DFT results

As2SO6 (space group #18) by DD-r²SCANH with spin-orbit coupling -> computed electronic band gap 7.21 eV
CaGeO3 (space group R-3m) by HSE -> computed electronic band gap 4.72 eV
radium holmium palladium oxide RaHo2PdO5 (space group #127) by HSE (remark: 4f levels left out) -> computed electronic band gap 3.75 eV
cubic CaSnO3 by HSE -> computed electronic band gap 3.55 eV [experimental value: CaSnO3 (Pnma): band gap = 4.6 eV (powder, diffuse reflectance)]
BI3 (space group #176) by HSE -> computed electronic band gap 3.53 eV
niobium carbide Nb3C2 (space group #166) by r²SCAN+rVV10 -> computed electronic band gap 0.00 eV
barite-type BaSeO4 by HSE -> computed electronic band gap 6.20 eV
intermetallic Pd3PtIn4 (space group #229) by r²SCAN -> computed electronic band gap 0.00 eV